DFT results

Calculations on Al$_2$GaTe$_3$ (C2/m, No. 12) with r2SCAN+D3(BJ) yield an enthalpy of formation of -0.43 eV/atom.
Calculations on Mo$_8$Co (I4/mmm, No. 139) with SevenNet-0 (machine-learned potential) yield a C$_{44}$ of 17.64 GPa, a Voigt-Reuss-Hill Poisson ratio ν$_{VRH}$ of 0.453, a polycrystalline longitudinal sound velocity of 5.313 km/s, a S-wave velocity of the polycrystalline material of 1.554 km/s and a Debye temperature from elastic constants of 212.0 K.
With HSE06+D3, we obtain for C$_2$H$_8$FN$_4$O$_4$P (Cc, No. 9) a cell volume per atom of 9.2 Å^3/atom. In the lab, it shows a volume of 9.40 Å³/atom (120 K, diffraction).
With PBEsol+DMFT, we obtain for PtPd$_3$Ni$_4$ (I4/mmm, No. 139) a largest lasting magnetic moment of any d shell in the paramagnetic regime of 0.485 Bohr magnetons, a largest instantaneous d-shell magnetic moment of 1.059 Bohr magnetons and a quasi-particle mass in units of the bare band mass of 2.131.
Calculations on LiH$_3$N$_3$C$_3$S$_3$Cl (R3m, No. 160) with r2SCAN yield an enthalpy of formation of -0.29 eV/atom.
With PBEsol, we obtain for ε-niobium mononitride (at 6 GPa) a calculated band gap of 0.00 eV. Experimentally, NbN (Fm-3m) at ambient pressure has a band gap of 0 eV (a metal, no gap).
With PET-OMAD-S (machine-learned potential), we obtain for Pb$_3$CdSe$_4$ (R-3m, No. 166) an enthalpy of formation of -0.51 eV/atom.
Calculations on TaSn$_2$ (P6$_2$22, No. 180) with HSE06 yield a DOS within ~0.2 eV of E$_F$ of 0.408 states/eV per atom.
With HSEsol, we obtain for Ti$_6$C$_3$S$_2$ (C2/m, No. 12) (+2% biaxial strain in the (100) plane, other dimensions held) a calculated band gap of 0.00 eV.
With PBEsol+D3(BJ), we obtain for MgZn2SeTe2 (P3m1) an electron effective mass m* of 0.10 mₑ.
Calculations on CdPb4S4Se (R3m) with HSE06 yield a calculated band gap of 1.01 eV.
Calculations on Nb$_8$V (I4/mmm, No. 139) with PBEsol yield a unit-cell parameter a of 9.725 Å, a c lattice constant of 3.235 Å, a density ρ of 8.621 g/cm^3 and an average nearest-neighbor distance ⟨d$_{NN}$⟩ of 2.770 Å.